When rock salt CrN (space group Fm$\bar{3}$m, No. 225) is calculated with GGA-PBEsol (remark: not the ground state; without LO-TO splitting), the ω$_{max}$(Γ) is 281 cm⁻¹. Experimentally, CrN (Fm-3m) has a highest zone-centre phonon of 403 cm⁻¹ (film, 300 K, far-infrared ellipsometry).
When orthorhombic Sr$_3$CrMnO$_7$ (space group Aea2, No. 41) is calculated with PBE+U, the average volume per atom is 12.6 Å³ per atom.
When monoclinic HfZrTi$_2$Si$_4$ (space group Pm, No. 6) (under uniaxial strain of -1.5% in the [010] direction) is calculated with GGA-PBEsol, the strain energy E$_s$ is 2.496 meV/atom and the uniaxial stress (tension positive) is -3.057 GPa.
We ran GGA-PBE on PdNiAuZn (space group P4222) and found that its mean density of states in a window of roughly ±0.4 eV centred on E$_F$ is 0.671 states/eV per atom.
We ran CHGNet 0.3.0 (machine-learned potential) on InNaO (space group P4/mmm) (+0.75% biaxial strain in the (001) plane) and found that its strain energy E$_s$ is 0.433 meV/atom and its mean in-plane stress σ$_∥$ (positive = tensile) is 0.461 GPa.
When tetragonal Sr$_2$HfTiO$_6$ (space group P4/mbm, No. 127) is calculated with GGA-PBEsol, the average volume per atom is 12.7 Å³ per atom.
We ran PET-OMAD-S+D3(BJ) (machine-learned potential) on Bi4Te2Se (space group R-3m) (-0.8% uniaxial strain along [1-100]) (remark: without LO-TO splitting) and found that its ω$_{max}$(Γ) is 138 cm⁻¹.
We ran rev-vdW-DF2 on monoclinic FeCl$_2$ (space group C2/m, No. 12) (ε$_{biax}$ = +1.5% in the (001) plane) (remark: not the ground state) and found that its average volume per atom is 21.0 Å³ per atom. In the lab, unstrained FeCl2 (R-3m) shows a volume of 21.91 Å³/atom (diffraction).
When hexagonal MoSSe (space group P$\bar{6}$m2, No. 187) (under +6.75% shear between [11$\bar{2}$0] and [1$\bar{1}$00]) is calculated with r2SCAN+rVV10 (remark: without LO-TO splitting), the ω$_{max}$(Γ) is 459 cm⁻¹. In the lab, MoSSe (Janus 2H-type monolayer, P3m1) shows a highest zone-centre phonon of 441 cm⁻¹ (monolayer, 298 K, Raman).
When rutile TiO$_2$ (space group P4$_2$/mnm, No. 136) (under uniaxial strain of +3% in the [001] direction) is calculated with revPBE, the strain energy E$_s$ is 10.13 meV/atom and the uniaxial stress (tension positive) is 9.812 GPa.
We ran PET-OMat-S (machine-learned potential) on trigonal ordered PbSi$_{0.5}$Ge$_{1.5}$ (space group P3m1, No. 156) and found that its average volume per atom is 29.4 Å³ per atom.
We ran LDA on BAlAsSb (space group P3m1) and found that its average volume per atom is 20.4 Å³ per atom.
When cubic Sr$_2$HfSnO$_6$ (space group Fm$\bar{3}$m, No. 225) is calculated with GGA-PBEsol, the calculated band gap is 3.99 eV.
When tetragonal HfO$_2$ (space group I4$_1$/amd, No. 141) (keeping the TiO$_2$ lattice) is calculated with GGA-PBE, the calculated minimum direct band gap is 4.874 eV. As measured, unstrained HfO2 (phase not stated) has a smallest direct gap of 5.9 eV.
When Ta2N (space group P-31m) is calculated with PW91, the mean density of states in a window of roughly ±0.2 eV centred on E$_F$ is 0.347 states/eV per atom.
When trigonal ordered Ga$_{0.5}$Al$_{0.5}$N (space group P3m1, No. 156) (ε$_{biax}$ = -2% in the (0001) plane) is calculated with GGA-PBEsol, the average volume per atom is 10.6 Å³ per atom.
When monoclinic ordered Al$_{0.5}$Ga$_{0.5}$As (space group Cm, No. 8) (Cm ordering, 50% unlike pairs) is calculated with GGA-PBE (remark: doubtful: it includes the strain energy of another functional's geometry), the ΔH$_f$ is -0.40 eV per atom.
When Cd4SeTe3 (space group Cm) is calculated with mBJ, the calculated minimum direct band gap is 1.567 eV.
When orthorhombic Na$_5$VF$_9$ (space group Pmc2$_1$, No. 26) is calculated with PBE+U, the total magnetic moment per atom is 0.07 μB per atom.
When tetragonal BaPd$_2$PAs (space group P4mm, No. 99) is calculated with GGA-PBEsol, the mean density of states in a window of roughly ±0.2 eV centred on E$_F$ is 0.358 states/eV per atom.
We ran PET-OMat-S (machine-learned potential) on TiTaC2 (space group R-3m) and found that its average volume per atom is 10.7 Å³ per atom.
We ran MACE-MPA-0 (machine-learned potential) on hexagonal WO$_3$ (space group P6/mmm, No. 191) (under uniaxial strain of -1% in the [11$\bar{2}$0] direction) and found that its average volume per atom is 15.6 Å³ per atom. When unstrained WO3 (P6/mmm) is measured, the volume is 14.99 Å³/atom (diffraction).
When a sheet of Mo2S3Se (+0.5% biaxial strain in its plane) is calculated with GGA-PBE (remark: doubtful), the ionization potential (IP) is 5.97 eV.
When hexagonal Ag$_4$In (space group P$\bar{6}$m2, No. 187) is calculated with GGA-PBE, the mean density of states in a window of roughly ±0.2 eV centred on E$_F$ is 0.248 states/eV per atom.